DFT results

When Ti (P63/mmc) is measured, the volume is 17.64 Å³/atom (diffraction).
Task: estimate the PBE result for Ti (titanium) (Fm-3m).
Answer: mean atomic volume 17.4 Å^3/atom

Q: What does GW (G₀W₀@PBE) give for HfSiC2 (R3m)?
A: The theoretical VBM–CBM gap is 1.63 eV.